Simulation summary

La₃PtCu (010) in C2/m, No. 12 (d_slab = 8.1 Å) was studied in PBEsol, where its density of states within about 0.2 eV of the Fermi level equals 1.085 states/eV per atom.
V₂MoAu (110) in P4/mmm, No. 123 (d_slab = 8.8 Å) was studied in r2SCAN+D3(BJ)+SOC, where its density of states within about 0.2 eV of the Fermi level equals 1.046 states/eV per atom.
Within PET-MAD-S 1.6 (machine-learned potential), a neutral Mg vacancy (V_{Mg}) (site 7 of 7) in Mg₁₄GaSn in Amm2, No. 38 (32-atom cell, chemical potentials of the pure elements) is found to have a formation energy of 0.78 eV.
double perovskite La₂NiTiO₆ (010) (d_slab = 5.5 Å) was studied in r2SCAN+rVV10, where its ionization potential equals 4.90 eV.
Within PBEsol, a neutral Pt-on-Al antisite defect (Pt_{Al}) (site 1 of 5) in Pt₃Cu₂Al₁₀ in C2/m, No. 12 (supercell size: 45 atoms) is found to have a density of states within about 0.4 eV of the Fermi level of 0.371 states/eV per atom.
Within r2SCAN, W₂RuNi₂Si₄ (112̄0) in P3m1, No. 156 (d_slab = 3.9 Å) is found to have a work function of 4.67 eV.
Within HSE06, YPt₂Al₃ in P3̄m1, No. 164 (remark: doubtful) is found to have a density of states within about 0.4 eV of the Fermi level of 0.302 states/eV per atom.
CaGe₂O₅ in P1̄, No. 2 was studied in HSE06, where its lattice constant a equals 5.454 Å, its lattice constant b equals 5.517 Å and its lattice constant c equals 6.905 Å. When it is measured, c = 6.862 Å (powder X-ray diffraction, on the paper's own axes).
Within HSE06, a Zr substitutional on Nb (Zr_{Nb}) in gadolinium niobate in C2/c, No. 15 (1-in-4 replacement) is found to have a calculated widest gap near the Fermi level of 4.445 eV, a calculated gap between filled and empty levels of 0.321 eV, a net spin moment of the cell of 27 μB and a largest spin moment on one atom of 6.935 μB. When GdNbO4 (C2/c) is measured, the optical gap is 4.93 eV (from a fit that allows for excitons, at an unstated temperature, by diffuse reflectance, on a powder).
Within HSE12s, the (110) surface of IrNiCu2 in P4mm (9.2 Å film) is found to have a density of states within about 0.2 eV of the Fermi level of 0.702 states/eV per atom.
LiFeSi₂O₆ (001) in C2/c, No. 15 (d_slab = 9.9 Å) was studied in r2SCAN (remark: not the ground state), where its surface energy equals 1.39 J/m².
Within HSE06, TiVO₄ (110) in Pmma, No. 51 (d_slab = 7.9 Å) (remark: doubtful) is found to have a calculated band gap of 0.97 eV.
Within LDA, Ag₂AuVSe₄ in P4̄2m, No. 111 (remark: doubtful: it includes the strain energy of another functional's geometry) is found to have an energy of mixing from Au3VSe4 and Ag3VSe4 in the P-43m structure of -0.121 meV/atom.
Within r2SCAN0, a Ba substitutional on Na (Ba_{Na}) in sodium carbide in Immm, No. 71 (1-in-16 replacement) (remark: doubtful: the moment doesn't fit the electron count, so bands are partly filled on this k-mesh) is found to have a calculated widest gap near the Fermi level of 4.162 eV, a calculated gap between filled and empty levels of 0.000 eV, a net spin moment of the cell of 0.750 μB and a largest spin moment on one atom of 0.062 μB.
Zr₄N (110) in Cmce, No. 64 (d_slab = 11.1 Å) was studied in HSE06, where its density of states within about 0.2 eV of the Fermi level equals 0.605 states/eV per atom.
Within r2SCAN, PdAgF₄ (001) in P2₁/c, No. 14 (d_slab = 11.2 Å) is found to have an electron affinity of 6.68 eV.
Within HSE06, Ni substituting for Ag in MgTiAuAg in F-43m (1 in 8) is found to have a density of states within about 0.4 eV of the Fermi level of 0.491 states/eV per atom.
Cu₃AgZn₂Si₂S₈ in P1, No. 1 was studied in HSE06, where its mean distance from Ag to its 4 nearest neighbours equals 2.508 Å.
Within r2SCAN+D3(BJ), Pt5S5Se3Te2 in P3m1 is found to have a density of states within about 0.4 eV of the Fermi level of 0.251 states/eV per atom.
A Te substitutional on S (Te_{S}) in Cu₂CdSiSSe₃ in Cm, No. 8 (1-in-4 replacement) was studied in B3LYP, where its calculated widest gap near the Fermi level equals 1.764 eV and its calculated gap between filled and empty levels equals 1.764 eV.
Within PBEsol, an Ag substitutional on Cd (Ag_{Cd}) in Cs₄CdZnPb₂ in C2/m, No. 12 (1-in-4 replacement) is found to have a substitution energy of 0.61 eV.
Within WC, LaPtGe3 in P2/m is found to have a density of states within about 0.4 eV of the Fermi level of 0.347 states/eV per atom.
Within r2SCAN, a Br substitutional on Cl (Br_{Cl}) in a sheet of thallium oxychloride (1-in-8 replacement) is found to have a substitution energy of 0.18 eV.
Se substituting for P (next to 4 In) in InGaPAs in P-4m2 (1 in 8) was studied in r2SCAN, where its lattice constant a equals 4.109 Å, its lattice constant c equals 11.67 Å, its mean distance from the doped site to its 4 nearest neighbours equals 2.714 Å and its change in volume per atom equals 1.833 %.
A (010) slab of Hf₃Ti₂In (film thickness ca. 13 Å, Miller indices {110} referred to the underlying tetragonal lattice) was studied in PBEsol, where its density of states within about 0.2 eV of the Fermi level equals 1.571 states/eV per atom.
A Bi substitutional on Sn (Bi_{Sn}) in a sheet of HfSn₂S₆ (1-in-8 replacement) was studied in r2SCAN, where its lattice constant a equals 6.404 Å, its height between the outermost atoms equals 2.962 Å, its mean distance from the doped site to its 6 nearest neighbours equals 2.706 Å and its change in area per atom equals 1.117 %.
Ba₂SrFeO₆ (100) in I4/m, No. 87 (d_slab = 11.8 Å) was studied in HSE06, where its net magnetic moment equals 0.40 μB per atom.
Hf₄CN₃ (101̄0) in P3̄m1, No. 164 (d_slab = 10.9 Å) was studied in r2SCAN+D3(BJ)-ATM, where its density of states within about 0.2 eV of the Fermi level equals 0.280 states/eV per atom.
A neutral N vacancy (V_{N}) (next to 3 Sc and 3 Y) in YScN₂ in P3̄m1, No. 164 (supercell size: 48 atoms) was studied in HSE06, where its calculated widest gap near the Fermi level equals 0.731 eV and its calculated gap between filled and empty levels equals 0.000 eV.
Within LDA, a nanosheet of Ta₂AgF₁₂ in P1̄, No. 2 (2 ML) is found to have a cleavage energy of 0.35 J/m².
Mo substituting for Ru in Sc3Ru2Co in C2/m (1 in 8) was studied in optPBE-vdW, where its density of states within about 0.4 eV of the Fermi level equals 0.719 states/eV per atom.
A neutral Ta vacancy (V_{Ta}) (site 2 of 2) in Ca₃TaO₆ in R3̄, No. 148 (supercell size: 40 atoms) was studied in r2SCAN, where its mean outward shift of the defect site's first shell of neighbours equals -0.579 Å and its largest shift of a host atom equals 1.832 Å.